Calculated properties

InHS in P-1, Sb substituting for S, 1 in 8 by HSE06+D3(BJ) => calculated widest band gap in the vicinity of the Fermi level 1.199 eV, calculated HOMO-LUMO gap 0.387 eV, total spin magnetic moment of the cell 1 Bohr magnetons, largest single-site spin moment (m_max) 0.263 Bohr magnetons
monoclinic Li2MnF5 in C2/c, no. 15, neutral lithium-site vacancy, 32-atom cell by DD-r2SCANH => calculated widest band gap in the vicinity of the Fermi level 6.295 eV, calculated HOMO-LUMO gap 6.295 eV, total spin magnetic moment of the cell 1 Bohr magnetons, largest single-site spin moment (m_max) 3.811 Bohr magnetons
MgO2 in Pa-3, Br substituting for O, 1 in 32 by BLYP (remark: doubtful) => calculated widest band gap in the vicinity of the Fermi level 1.581 eV [observed: MgO2 (Pa-3): optical gap 4.41 eV (nanostructure, UV-Vis absorption)]
Hg4SSe3 in Pmn21 by M08-SO (remark: doubtful: the k-mesh, or the interpolation on it, may be too coarse) => calculated widest band gap in the vicinity of the Fermi level 2.081 eV, calculated HOMO-LUMO gap 2.081 eV
monoclinic NiC4N2H8O4 in C2/m, no. 12 by vdW-DF (remark: doubtful) => calculated widest band gap in the vicinity of the Fermi level 2.317 eV
SiBiTe3, neutral silicon on the bismuth site in a sheet, 30-atom cell by r2SCAN meta-GGA => calculated widest band gap in the vicinity of the Fermi level 0.855 eV, calculated HOMO-LUMO gap 0.000 eV
monoclinic NaSeAsS in Cc, no. 9 by HSE06 hybrid DFT => calculated widest band gap in the vicinity of the Fermi level 1.680 eV, calculated HOMO-LUMO gap 1.680 eV
Si4CGe3 in I-42m by HSE06 hybrid DFT => calculated widest band gap in the vicinity of the Fermi level 0.805 eV, calculated HOMO-LUMO gap 0.805 eV
Ga2AlP2As in P1 by HSE06 hybrid DFT => calculated widest band gap in the vicinity of the Fermi level 2.097 eV, calculated HOMO-LUMO gap 2.097 eV
orthorhombic CsNa2H2F in Immm, no. 71, neutral hydrogen-site vacancy, 30-atom cell by r2SCAN meta-GGA => calculated widest band gap in the vicinity of the Fermi level 1.994 eV, calculated HOMO-LUMO gap 0.841 eV
HfSn4SSe9, tin-site aluminum (site 2 of 4) in a sheet, 12.5% Al by HISS => calculated widest band gap in the vicinity of the Fermi level 0.841 eV, calculated HOMO-LUMO gap 0.000 eV
trigonal MgHgZn2Te4 in P3m1, no. 156 by TASK => calculated widest band gap in the vicinity of the Fermi level 1.442 eV, calculated HOMO-LUMO gap 1.442 eV
monoclinic In4Ga4P3As5 in Pm, no. 6, arsenic-site bismuth (site 3 of 5), 1 in 10 by r2SCAN meta-GGA => calculated widest band gap in the vicinity of the Fermi level 0.333 eV, calculated HOMO-LUMO gap 0.333 eV
cubic KAt (potassium astatide) in Fm-3m, no. 225, neutral potassium-site vacancy, 32-atom cell by HSE06 hybrid DFT => calculated widest band gap in the vicinity of the Fermi level 3.732 eV, total spin magnetic moment of the cell 1 Bohr magnetons, largest single-site spin moment (m_max) 0.088 Bohr magnetons
monoclinic Ga2Al2P3As in Pm, no. 6, neutral gallium self-interstitial, 32-atom cell by r2SCAN meta-GGA => calculated widest band gap in the vicinity of the Fermi level 0.875 eV, calculated HOMO-LUMO gap 0.000 eV
monoclinic PtPdS4 in C2/m, no. 12 by HSE06+D3(BJ) => calculated widest band gap in the vicinity of the Fermi level 1.079 eV, calculated HOMO-LUMO gap 1.079 eV